## Gd3AlO6 (Cmc2_1)
HSE06 results
calculated band gap: 5.82 eV

## K2SO4 (Pnma)
r2SCAN results
calculated band gap: 6.29 eV

## monoclinic In2Ge2O7
G0W0 with spin-orbit coupling results
calculated band gap: 4.49 eV
expt.: band gap 4.43 eV

## ilmenite KSbO3
HSE06 results
calculated band gap: 4.72 eV

## GdTiO3 (Pnma)
r2SCAN results
calculated band gap: 0.07 eV

## Ca3(AsO4)2 (R-3m)
r2SCAN+rVV10 results
calculated band gap: 5.03 eV

## LiBC4N4 (P-43m)
HSE06 results
calculated band gap: 8.10 eV

## olivine-type Ca2SiS4
HSE06 results
calculated band gap: 4.25 eV

## Cu2InBS4 (I-42m)
HSE06 results
calculated band gap: 1.40 eV

## In4Sn3O12 (P-1)
HSE06 results
calculated band gap: 2.83 eV
expt.: In4Sn3O12 (R-3): optical gap 3.5 eV (rough estimate from transmission spectrum, degenerate n-type sputtered film, optical transmission)

## rock-salt RbBr (Fm-3m)
HSE06 results
calculated band gap: 5.44 eV
expt.: band gap 7.4 eV (rocksalt)

## akimotoite (MgSiO3) (R-3)
HSE06 results
calculated band gap: 8.14 eV
expt.: MgSiO3 (enstatite, Pbca): band gap 8.8 eV (300 K, normal-incidence specular reflectance)

## Dy3GaS6 (Cmc2_1)
r2SCAN+rVV10 results
remark: 4f levels left out
calculated band gap: 2.39 eV
expt.: band gap 2.8 eV (powder, optical absorption edge)

## Ca2Pb2CuFeO6 (Pnc2)
r2SCAN+U results
calculated band gap: 1.36 eV

## Fe3Co7 (P4/mmm)
r2SCAN results
calculated band gap: 0.00 eV

## Ba3Pd7B2 (R-3m)
r2SCAN results
calculated band gap: 0.00 eV

## SrCrN2 (P2_1/c)
PBE0 results
calculated band gap: 2.11 eV

## Cr3Ir7 (C2/m)
r2SCAN results
calculated band gap: 0.00 eV

## LiGeBO4 (I-4)
r2SCAN results
calculated band gap: 5.51 eV

## SrCa5O6 (C2/m)
HSE06 results
calculated band gap: 5.19 eV

## AgIn2AsSe2 (I-4m2)
HSE06 results
calculated band gap: 0.54 eV

## Zn5Se4S (R3m)
HSE06 results
calculated band gap: 2.37 eV
expt.: ZnS0.2Se0.8 (P63mc): band gap 2.84 eV (nanostructure, UV-vis absorption edge)

## Li3TeSe3Cl (R3m)
HSE06 results
calculated band gap: 2.57 eV

## Rb3Ca2Cl7 (I4/mmm)
r2SCAN results
calculated band gap: 5.65 eV

## NbNiSi (Pnma)
r2SCAN results
calculated band gap: 0.00 eV

## K2Te2 (P6_3/mmc)
HSE06 results
calculated band gap: 1.50 eV

## YScO2(O2) (Cm)
DD-RSH-CAM with spin-orbit coupling results
calculated band gap: 6.96 eV

## YAlO3 (Pnma)
evGW0 results
calculated band gap: 8.67 eV

## HfTi5N6 (C2/m)
r2SCAN results
calculated band gap: 0.00 eV

## KLi2YI6 (R3)
HSE06 results
calculated band gap: 4.33 eV

## As4S4 (C2/c)
DD-r2SCANH with spin-orbit coupling results
calculated band gap: 2.85 eV
expt.: As4S4 (realgar, P21/c): band gap 2.5 eV

## KMgPO4·H2O (Pmn2_1)
HSE06 results
calculated band gap: 7.09 eV